Stillinger-Weber (force field) predicts that cadmium sulfide in No. 186 (under biaxial strain of +1.5% in the (101̄0) plane) has a volume of 25.4 Å³ per atom. As measured, unstrained CdS (F-43m) has a volume of 24.81 Å³/atom (diffraction). rev-vdW-DF2 gives WMo₃Te₈ in No. 44 (under biaxial strain of -0.5% in the (010) plane) an energy relative to the unstrained cell of 0.647 meV/atom and a mean in-plane stress, positive in tension of -0.761 GPa. DFT (PBEsol) predicts that In2GaAl2As5 in R3m (on the lattice of In2GaAl2P5) has a mean distance to the nearest neighbour of 2.400 Å and a mean distance from the As site to its 4 nearest neighbours of 2.439 Å. DFT (PBEsol) gives CrTiCN in No. 8 a shortest distance from Cr to its first shell of neighbours of 2.022 Å and a longest distance from Cr to its first shell of neighbours of 2.101 Å.